Formula & Space group & Case & Method & Remark & Result & measured \\
\hline
Ba3Ca3Bi2SbH3 & R32 & at 4 GPa & HSE03 & - & calculated smallest direct gap 0.858 eV & - \\
SnO2 & Pbca & - & rigid-ion Morse (force field) & - & volume 11.4 Å³/atom & SnO2 (P42/mnm): volume 11.92 Å³/atom (diffraction) \\
TaAuAl & P6_3/mmc & - & HSE12 & - & calculated band gap 0.00 eV & - \\
BeCd3STe3 & R3m & - & r2SCAN meta-GGA & without LO-TO splitting & top optical phonon 460 cm-1 & - \\
VTe2 & P-3m1 & - & BEEF-vdW & doubtful: it relaxed to a cell whose proportions differ from the given one's by over 8% & density of states within about 0.2 eV of the Fermi level 0.818 states/eV per atom; mean Fermi velocity 1.696 10⁵ m/s; spin polarisation near the Fermi level 73.08 %; largest spin moment on one atom 1.353 μB & - \\
Cu2ZnSnS4 & I-4 & uniaxially strained by +3% along [001], zero transverse strain & SevenNet-l3i5 (machine-learned potential) & without LO-TO splitting & top optical phonon 303 cm-1 & unstrained Cu2ZnSnS4 (I-4): highest zone-centre phonon 352 cm⁻¹ (single crystal, polarised Raman scattering) \\
GaAl2BN4 & I-42m & -2% biaxial strain in the (001) plane & r2SCAN meta-GGA & - & lowest optical phonon at the zone centre (negative if imaginary) 271.5 cm⁻¹; mean lattice thermal conductivity at 300 K 94.05 W/(m K); lattice thermal conductivity across the c axis at 300 K 100.3 W/(m K); lattice thermal conductivity along the c axis at 300 K 81.58 W/(m K); mean lattice thermal conductivity at 300 K with a single isotope of each element 99.46 W/(m K) & - \\
La2AgSi3 & P-6m2 & - & optB88-vdW & - & volume 23.2 Å³/atom & - \\